## Na2CdSnS4 (space group No. 121)
r²SCAN results
εs: 6.9

## Hg3(SeO4)(TeO3)2 (space group No. 4)
r2SCAN+rVV10 results
εs: 16.6

## CsRb2I6Br (space group No. 8)
r2SCAN+rVV10 results
εs: 10.3

## ZnInSbTe (space group R3m)
r2SCAN+rVV10 results
εs: 13.4

## BaZrS3 (space group No. 140)
r2SCAN+rVV10 results
εs: 71.4
measured: BaZrS3 (distorted perovskite (GdFeO3 type), Pnma): static permittivity 80 (single crystal, impedance spectroscopy)

## Rb4WRe2O12 (space group No. 5)
r²SCAN results
εs: 5.1

## Li2Pb2Te3 (space group R-3m)
r²SCAN results
εs: 63.4

## KGeI3 (space group No. 62)
r2SCAN+rVV10 results
εs: 52.1

## TlBiTe2 (space group No. 166)
r2SCAN+rVV10 results
εs: 95.5

## LiScSe2 (space group No. 59)
r²SCAN results
εs: 21.1

## Tl3AsO4 (space group No. 173)
r2SCAN+rVV10 results
εs: 13.5

## Ca3Bi2 (space group No. 164)
r²SCAN results
εs: 15.6